Computed values

Pt2Zn (P2/m, no. 10), (10-1)-oriented surface by DFT-r2SCAN → surface energy 1.53 J m⁻²
Bi4AuTe3 (R-3m) by r²SCAN+rVV10 → volume 31.9 Å^3/atom
LuCuO3 (Pnma, no. 62), (111)-oriented surface by r²SCAN+U+rVV10 (remark: may be polar) → surface energy 1.75 J m⁻²
LaYSe3 (Pnma) by r²SCAN+rVV10 → E_f -2.28 eV atom⁻¹
Cd15PbGe8Si8P32 (P-4, no. 81) by DFT-HSE06 → calculated bandgap energy 1.01 eV
GdAlO3 (Pnma) by DFT-r2SCAN → max. atomic moment 6.86 μ_B, saturation magnetization 0.00 T, E(lowest non-FM order) − E(FM) -3 meV per magnetic atom
Cs2PtBr2Cl4 (I4/mmm, no. 139) by HSEsol → volume 31.0 Å^3/atom
Mg3Te2I2 (P-3m1, no. 164) by G0W0 from r²SCAN (with r²SCAN's spin-orbit coupling added) → calculated spin-orbit-corrected G0W0 minimum direct gap 3.65 eV, calculated direct QP gap minus fundamental QP gap (G_0W_0, SOC included) 0.72 eV
pentatungsten trisilicide (I4/mcm, no. 140) by DFT-r2SCAN → magnetization M 0.00 μB per atom
PrOs2 (Ama2, no. 40) by r²SCAN+rVV10 → volume 18.9 Å^3/atom; vs expt.: PrOs2 (Fd-3m): volume 18.75 Å³/atom (diffraction)
NaHoP4O12 (P21/c) by DFT-HSE06 (remark: 4f levels left out) → calculated bandgap energy 7.70 eV
Ti20V3O48 (Cm, no. 8) by r²SCAN+U → E_f -3.09 eV atom⁻¹
Rb3TlSn4O6 (R3, no. 146) by DFT-r2SCAN → E_f -1.44 eV atom⁻¹
Ta3P (I-42m), (101) surface by r²SCAN+rVV10 → surface energy 2.79 J m⁻²
aluminum nitride (Pm-3n, no. 223) by DFT-r2SCAN → G-modulus 81 GPa, Young's modulus of elasticity 210 GPa; vs expt.: AlN (P63mc): shear modulus 127 GPa (ceramic); AlN (phase not stated): Young's modulus 320 GPa (ceramic, density 3.0 g/cm3)
Hf2TiO6 (P42/mnm) by r²SCANh → calculated bandgap energy 4.01 eV
LiTa4Os5 (C2/m, no. 12), (10-1)-oriented surface by DFT-r2SCAN → vacuum work function 4.17 eV
Ca15LaHf15AsO48 (P1, no. 1) by DFT-r2SCAN → self-trapping energy EST of a hole 1.11 eV, self-trapped hole level depth 2.40 eV
OsSi4P4 (P1, no. 1) by DFT-r2SCAN → volume 16.9 Å^3/atom
orthorhombic scandium molybdate by DFT-r2SCAN → magnetization M 0.00 μB per atom
PbY5Al12N18 (Pm), no spin by r²SCANh → E_f -1.50 eV atom⁻¹
chalcopyrite cadmium silicon phosphide by HSE06 with spin-orbit coupling → offset of the lowest direct bandgap above the fundamental bandgap (HSE06 hybrid functional with spin–orbit interaction) 0.00 eV, decrease in the HSE06 bandgap on including SOC 0.00 eV
K9HC13O(OH)8 (P-1) by r²SCAN+rVV10 → volume 12.5 Å^3/atom
GaTi17O36 (Cmmm, no. 65) by DFT-r2SCAN → E_f -3.22 eV atom⁻¹
NaLa4In2N3 (R-3m, no. 166) by DFT-r2SCAN → volume 23.8 Å^3/atom
Ba2Ir9Al9 (P4/nmm, no. 129) by r²SCAN+rVV10 → K0 80 GPa
nickel tellurite (Pnma, no. 62) by r²SCAN+U → max. atomic moment 1.70 μ_B, saturation magnetization 0.00 T, E(lowest non-FM order) − E(FM) -24 meV per magnetic atom; vs expt.: ordered moment 1.88 μB (for Ni, along b, 2.5 K, neutron powder diffraction)
WMoAs4Te4 (Pmma) by optB86b-vdW → E_f -0.07 eV atom⁻¹
NaBeAsO4 (I-4) by DFT-r2SCAN → G-modulus 41 GPa, Young's modulus of elasticity 102 GPa
GeTeO4 (P21/m) by the RPA on parting layers (on PBEsol's orbitals, with r²SCAN+D4's spacing and relaxation) → exfoliation energy in the random phase approximation 25.2 meV/Å^2
Cd3Te2Cl2 (Amm2, no. 38) by G0W0 with spin-orbit coupling → calculated bandgap energy 2.18 eV
GaZr4N3 (P63/mmc, no. 194) by DFT-r2SCAN → G-modulus 120 GPa, Young's modulus of elasticity 298 GPa